Simulation summary

TiNi5 (space group Cmmm) by DFT-r2SCAN -> cell volume per atom 11 Å3/atom
rhombohedral Hg7Se5Te2 (space group No. 160), ε_biax = +1.5% in the (0001) plane by DFT-r2SCAN -> cell volume per atom 32 Å3/atom
Th3P4-type hafnium(IV) nitride, ε_biax = -1.5% in the (110) plane by rMS-RPBEl -> cell volume per atom 10 Å3/atom [lab value: unstrained Hf3N4 (I-43d): volume 10.75 Å³/atom (diffraction)]
B8 beryllium telluride, under 10 GPa by WC -> cell volume per atom 17 Å3/atom
monoclinic Bi2Sc6SbTe3 (space group No. 12) by DFT-r2SCAN -> cell volume per atom 26 Å3/atom
tetragonal AlZnY2 (space group No. 123) by MS1 -> cell volume per atom 23 Å3/atom
rhombohedral Li3KS2 (space group No. 166) by vdW-DF-C09 -> cell volume per atom 19 Å3/atom
LaAgSeSO8 (space group P3m1) by DFT-r2SCAN -> cell volume per atom 16 Å3/atom
rhombohedral Li2SiTeO6 (space group No. 146) by MS2 -> cell volume per atom 10 Å3/atom
Hg2BeTe3 (space group I4/mmm) by DFT-r2SCAN -> cell volume per atom 26 Å3/atom
TiNbN (space group P4/nmm) by rSCAN -> cell volume per atom 13 Å3/atom
Fr2NaLiSe2 (space group P-4m2) by DFT-PBEsol -> cell volume per atom 32 Å3/atom